Computed values

| Crystal | Symmetry | Case | Method | Remark | Result | expt. |
|---|---|---|---|---|---|---|
| Cd2Sb2O7 | Fd-3m | -3% biaxial strain in the (001) plane, other dimensions held | DFT-PBE | doubtful | elastic strain energy 29.05 meV/atom | - |
| Al4TeSe2S | No. 156 | biaxial ε∥ = -0.75%, (0001) plane | DFT (LDA) | - | calculated E_gap 0.60 eV | - |
| InScO3 | R-3c | - | MACE-MPA-0 (machine-learned potential) | - | average volume per atom 12.8 A^3/atom | - |
| TlAlZr2O6 | No. 38 | - | DFT-PBEsol | - | E_f -2.68 eV atom⁻¹ | - |
| GaB2N2P | No. 8 | P = 10 GPa | rev-vdW-DF2 | doubtful | hole eff. mass (directional harmonic avg.) 0.488 m_0 | - |
| Mg3BiPAs2 | No. 187 | P = 1.5 GPa | PET-OMAD-S+D3(BJ) (machine-learned potential) | - | average volume per atom 27.3 A^3/atom | - |
| TaNb2P3 | No. 38 | - | SevenNet-l3i5 (machine-learned potential) | - | incompressibility 192 GPa | - |
| ScWAs2 | No. 187 | P = 7.5 GPa | optB88-vdW | - | N(E) within ~0.2 eV of EF 0.648 states/eV per atom | - |
| ThGa | No. 62 | uniaxial strain ε = +1.5% along [001] | PET-MAD-S 1.6 (machine-learned potential) | - | average volume per atom 25.0 A^3/atom | unstrained ThGa (Pnma): volume 25.58 Å³/atom (diffraction) |
| CuAu-ordered GaAlAs2 | - | - | PBE+D3(BJ) | - | calculated lowest direct band-gap energy E_dir 1.028 eV | - |
| NiHg | P4/mmm | on the lattice of PdHg | DFT-PBE | - | total magnetic moment per atom 0.00 μB per atom | - |
| In2GaAlP4 | P-4m2 | -0.5% biaxial strain in the (001) plane | HSE06@PBE | - | calculated E_gap 2.08 eV | unstrained Al0.25Ga0.25In0.5P (alloy, F-43m): band gap 2.25 eV (disordered alloy, at direct-indirect crossover composition) |